We ran PBEsol on HfSnO$_{4}$ (R$\bar{3}$m) (at 10 GPa) and found that its a-axis length is 3.479 Å, its cell length c is 17.81 Å, its density ρ is 9.640 g/cm^3, its mean nearest-neighbour distance is 2.147 Å, its minimum first-shell coordination distance d$_{min}$ of Sn is 2.150 Å and its first-shell Sn bond distance (max.) is 2.220 Å. We ran RPBE on Cd$_{3}$CoSe$_{2}$S$_{2}$ (Amm2) (ferromagnetic) and found that its enthalpy of formation is -0.45 eV atom⁻¹. We ran PBE+D3(BJ) on CuAl$_{2}$SiO$_{6}$ (P$\bar{3}$m1) and found that its density ρ is 3.926 g/cm^3, its mean nearest-neighbour distance is 1.812 Å, its a-axis length is 2.899 Å, its cell length c is 14.04 Å and its average distance from the Cu site to its 6 nearest neighbors is 2.054 Å. We ran LAK on Fe$_{2}$CoPt$_{3}$Ni$_{2}$ (Pmmm) and found that its total magnetic moment per atom is 1.40 μ_B/atom. As measured, ZnS (P63mc) has a band gap of 3.85 eV (4H). When 4H-ZnS (starting from the P63mc structure) is calculated with AM05, the calculated band gap is 2.24 eV. When InAlSe$_{3}$ (P6$_{3}$/mmc) is calculated with SevenNet-0 (machine-learned potential), the elastic modulus C$_{11}$ is 58.61 GPa, the elastic modulus C$_{12}$ is 68.69 GPa, the elastic modulus C$_{13}$ is 43.49 GPa, the elastic modulus C$_{33}$ is 104.1 GPa and the elastic modulus C$_{44}$ is 19.32 GPa. We ran revTPSS on La2TiFeO6 (P4/mmm) (remark: doubtful) and found that its total magnetic moment per atom is 0.02 μ_B/atom. When SnGe$_{3}$O$_{8}$ (C2/m) (uniaxial strain ∥ [001]: -1%) is calculated with RPBE, the m$_{h}$* (harmonic average over directions) is 1.374 m_e. We ran r2SCAN+rVV10 on MnCu$_{5}$ (P2/m) (uniaxial strain ∥ [001]: +2.25%) and found that its calculated band gap is 0.00 eV. When AlPS$_{4}$ (I222) is calculated with r2SCAN+D3(BJ), the first-shell S bond distance (max.) is 2.249 Å. We ran LDA on ErNiBi (F$\bar{4}$3m) (constrained to the ScNiBi lattice) and found that its average electron speed at the Fermi level is 0.328 10⁵ m/s and its maximum local spin moment is 2.700 Bohr magnetons. When Zr3Ge3N8 (Imm2) is calculated with HSEsol, the calculated minimum vertical band gap is 2.213 eV. When GeSb$_{2}$Se$_{4}$ (I$\bar{4}$m2) (at 4 GPa) is calculated with LDA, the a-axis length is 5.510 Å, the cell length c is 10.80 Å, the density ρ is 6.402 g/cm^3 and the mean nearest-neighbour distance is 2.707 Å. We ran MACE-MPA-0 (machine-learned potential) on TaNbCo6 (P4/mmm) (-2% uniaxial strain along [100]) and found that its average volume per atom is 12.1 Å^3/atom. We ran PBE on TaMoN (P4/nmm) (-2.25% isotropic strain within the (110) plane) and found that its electronic DOS in a window of about ±0.2 eV centered on the Fermi energy is 0.251 states/eV per atom, its elastic strain energy is 27.59 meV per atom and its avg. in-plane stress (+ = tension) is -16.81 GPa. When HfSi5N8 (R-3m) is calculated with GFN1-xTB (tight binding), the average volume per atom is 9.4 Å^3/atom. We ran PBE on V2Se8I (I422) and found that its density ρ is 4.776 g/cm^3, its mean nearest-neighbour distance is 2.485 Å, its a-axis length is 9.763 Å, its cell length c is 12.55 Å and its average distance from the V site to its 8 nearest neighbors is 2.573 Å. When Y$_{2}$LuScO$_{6}$ (P3m1) (-0.75% isotropic strain within the (0001) plane) is calculated with SevenNet-0 (machine-learned potential), the average volume per atom is 12.9 Å^3/atom. When Cu$_{2}$CdSnO$_{4}$ (P$\bar{3}$m1) (at 20 GPa) is calculated with r2SCAN, the total magnetic moment per atom is 0.06 μ_B/atom. Experiment gives NbN (hexagonal epsilon-NbN, P63/mmc) a Poisson's ratio of 0.272 (ceramic, 300 K, ultrasonic interferometry), a longitudinal speed of sound of 8.77 km/s (ceramic, 300 K, ultrasonic interferometry), a transverse speed of sound of 4.91 km/s (ceramic, 300 K, ultrasonic interferometry) and a Debye temperature of 738 K (ceramic, 300 K, from elastic constants, ultrasonic interferometry). We ran PET-OMAD-S (machine-learned potential) on δ′-NbN and found that its elastic modulus C$_{44}$ is 205.7 GPa, its ν$_{H}$ is 0.239, its v$_{L}$ (polycrystal) is 8.200 km/s, its transverse sound velocity v$_{t}$ of the polycrystalline aggregate is 4.803 km/s and its Debye temperature derived from elastic moduli is 720.0 K. We ran r2SCAN on Na$_{2}$V$_{2}$O$_{3}$F$_{2}$ (C2/m) and found that its total magnetic moment per atom is 0.00 μ_B/atom. When LiGaTe2 (R3m) is calculated with PBEsol, the average volume per atom is 29.0 Å^3/atom. In experiments on unstrained WO3 (P21/c), the electron mass is 0.9 m_e (298 K, approximate value). When cubic WO$_{3}$ (+1.5% biaxial strain in (110), no Poisson relaxation) is calculated with PBEsol (remark: doubtful), the average electron effective mass is 0.23 m_e. When Zn$_{2}$Pb$_{2}$As$_{3}$P (R3m) is calculated with PET-MAD-S 1.6 (machine-learned potential), the elastic modulus C$_{44}$ is 24.19 GPa.